Calculated properties

Experiment gives CMnO3 (R-3c) a volume of 10.29 Å³/atom (295 K, diffraction). Calculations on rhodochrosite (CMnO3) with DFT (PBE) (remark: not the ground state) yield an average volume per atom of 11 Å3/atom.
With PET-OMat-S (machine-learned potential), we obtain for tetragonal NiSi2Ti (P4/mmm, No. 123) (+2% biaxial strain in the (001) plane) an energy difference ΔE with respect to the unstrained lattice of 6.284 meV atom⁻¹ and an avg. in-plane stress (+ = tension) of 3.824 GPa.
With DFT (PBEsol), we obtain for YSc2GaN4 (I4/mmm) an enthalpy of formation of -1.4 eV/atom.
With DFT (PBE), we obtain for rhombohedral Bi2CdV (R-3m, No. 166) a density of states within about 0.2 eV of the Fermi energy of 0.702 states/eV per atom and a mean carrier speed at the Fermi energy of 3.341 10⁵ m/s.
Calculations on tetragonal ClFLi2 (P4/mmm, No. 123) (+1.5% uniaxial strain along [100]) with DFT (PBEsol) yield a theoretical min. direct gap of 6.412 eV.
Calculations on Mn2PtPd3Ni6 (Pmm2) with MACE-MPA-0 (machine-learned potential) yield an incompressibility of 174 GPa.
With rev-vdW-DF2, we obtain for hexagonal NbTi9 (P-6m2, No. 187) (+3% uniaxial strain along [0001]) a density of states within about 0.2 eV of the Fermi energy of 1.284 states/eV per atom.
Calculations on GeBi2Sb2Te7 (P-3m1) with rev-vdW-DF2 yield a theoretical min. direct gap of 0.244 eV.
Calculations on a sheet of Nb2SnMoS8 with GFN1-xTB (tight binding) yield a density of states within about 0.2 eV of the Fermi energy of 0.613 states/eV per atom.
Calculations on Ta3Zr2C5 (I4/mmm) with DFT (PBEsol) yield an average volume per atom of 12 Å3/atom.
Calculations on γ-Ge3N4 (Fd-3m, No. 227) with DFT (r2SCAN) yield an electron effective mass m* of 0.38 m_e.
In the lab, unstrained MgIn (P4/mmm) shows a volume of 23.03 Å³/atom (diffraction). With revTPSS, we obtain for MgIn (P4/mmm) (+2% biaxial strain in the (110) plane) an average volume per atom of 23 Å3/atom.
Calculations on trigonal C2Si2SnTa (P3m1, No. 156) with PET-OMat-S (machine-learned potential) yield a Hill shear modulus of 40.70 GPa, a Young's modulus E in the Hill approximation of 112.5 GPa, a single-crystal elastic constant C11 of 304.6 GPa, a single-crystal elastic constant C12 of 106.9 GPa, a single-crystal elastic constant C13 of 49.90 GPa and a single-crystal elastic constant C33 of 408.3 GPa.
With AM05, we obtain for monoclinic FeO2Se2Ta (P2/m, No. 10) (+0.75% uniaxial strain along [001]) a net spin moment of 0.0 μB per atom.
Calculations on cubic CdIn2O4 (Fd-3m, No. 227) (on the lattice of CdGa2O4) with PBE+D3(BJ) yield an electron effective mass m* of 0.22 m_e.
Calculations on Ag2HgSiTe4 (I-42m) with DFT (PBEsol) yield an incompressibility of 48 GPa.